First-principles data

Formula  Functional  Cell parameter a [Å]  Lattice parameter c [Å]  D_calc [g cm⁻³]  Average nearest-neighbor distance [Å]  Average distance between Ag and its 12 nearest neighbours [Å]  experiment
4H hexagonal Ag  DFT-PBEsol  2.872  9.335  10.75  2.863  2.867  a = 2.886, c = 10 Å (diffraction); Ag (phase not stated): density = 10.5 g/cm³ (293 K, cubic)